When unstrained AgAlO2 (Pna21) is measured, the volume is 12.73 Å³/atom (diffraction). With WC, we obtain for orthorhombic AgAlO2 in Pna2_1, #33 (+1.2% isotropic strain within the (010) plane) a volume of 12.8 Å^3/atom.

With LDA, we obtain for hexagonal MoN in P6_3/mmc, #194 ([0001] axis strained by +1.6%, remaining dimensions unchanged) a density of electronic states g(E) within roughly 0.2 eV on either side of the Fermi level of 0.392 states/eV per atom.

Calculations on rock-salt MgSe (+1.2% isotropic strain within the (111) plane) with GGA-PBE yield a strain energy per atom of 2.329 meV per atom and an average in-plane stress (tensile positive) of 1.472 GPa.

Calculations on a 2D slab of Mo2SeS3 (biaxial in-plane strain ε = +0.8%) with LDA yield a mean nearest-neighbour distance of 2.398 angstrom, a z_max − z_min of the atomic positions of 3.236 angstrom, a shortest center-to-vertex distance in the Mo coordination polyhedron of 2.374 angstrom and a distance from molybdenum to the furthest atom in its first coordination sphere of 2.503 angstrom.

With PET-OMat-S (machine-learned potential), we obtain for Ru2CoNi in P-6m2 a volume of 12.4 Å^3/atom.

Measurements on unstrained As2Te3 (C2/m) find a hole mass of 0.5 m_e. With LDA, we obtain for monoclinic As2Te3 in C2/m, #12 ([100] axis strained by +1.6%, remaining dimensions unchanged) (remark: doubtful: the gap is so narrow that the bands may be inverted) a hole conductivity effective mass (directional harmonic mean) of 0.113 mₑ.

Calculations on trigonal Hf2ZrCN2 in P-3m1, #164 (+1% [0001] uniaxial strain) with PET-OMat-S (machine-learned potential) yield a volume of 12.2 Å^3/atom.

Calculations on KEuPd5Zn5 in Cmm2 with GGA-PBEsol yield a volume of 17.6 Å^3/atom.

With PET-OMat-S+D3(BJ) (machine-learned potential), we obtain for orthorhombic Ga3AlAs4 in Amm2, #38 a volume of 22.9 Å^3/atom.

With AM05, we obtain for rhombohedral Y2Ga3N5 in R-3m, #166 a volume of 11.3 Å^3/atom.

With r²SCAN, we obtain for GeBi2SeTe3 in R3m a hole conductivity effective mass (directional harmonic mean) of 0.174 mₑ.

Calculations on ScBa2TaO6 in P4/mmm with LDA (remark: doubtful) yield a hole conductivity effective mass (directional harmonic mean) of 0.787 mₑ.

With PBE+D3(BJ), we obtain for HfVSe4 in P2/m a V-site bond length averaged over the 6 nearest neighbours of 2.531 angstrom.

With rev-vdW-DF2, we obtain for orthorhombic BaPbO2 in Pma2, #28 a ΔH_f of -2.05 eV/atom.

With PET-OMat-S (machine-learned potential), we obtain for PtNiGeSi in P4mm a ΔH_f of -0.36 eV/atom.

In the lab, Mg2SiO4 (Pnma) shows a formation enthalpy of -2174 kJ/mol (298 K). With r²SCAN, we obtain for tetragonal Mg2SiO4 in I4/mmm, #139 (remark: doubtful: it includes the strain energy of another functional's geometry) a ΔH_f of -2.65 eV/atom.